DFT results

4H-carborundum (space group P6₃mc), +2.4% uniaxial strain along [1-100] by non-SCC DFTB (tight binding) → volume per atom 10.8 Å³ per atom [lab value: unstrained SiC (R3m): volume 10.33 Å³/atom (diffraction)]
h-scandium(III) nitride (space group P6₃/mmc), started as P63/mmc by PET-OMat-S+D3(BJ) (machine-learned potential) → formation energy per atom -1.98 eV atom⁻¹ [lab value: ScN (Fm-3m): formation enthalpy -284.5 kJ/mol, or -1.474 eV/atom (single crystal, 298 K)]
LiBiO₂ (space group P4mm), +4.5% biaxial strain in the (100) plane by PBE+D3(BJ) (remark: without LO-TO splitting) → highest phonon wavenumber at q = 0 (without LO–TO splitting) 543 1/cm
Mg3HgTe4 (space group R3m) by GGA-PBEsol → calculated band gap 0.67 eV
BaSnO₂ (space group Pma2) by rev-vdW-DF2 → electron effective mass m* 0.41 mₑ
Ti₃TaSi₈ (space group C222) by GGA-PBE → volume per atom 14.3 Å³ per atom
Si5GeN8 (space group Cc), -0.8% uniaxial strain along [100] by revPBE+D3(BJ) → direction-averaged hole mass m_h (harmonic mean) 1.484 mₑ
KCr₃O₈ (space group C2/m), spins alternating (010) planes by LDA+U → magnetization M 0.00 μB/atom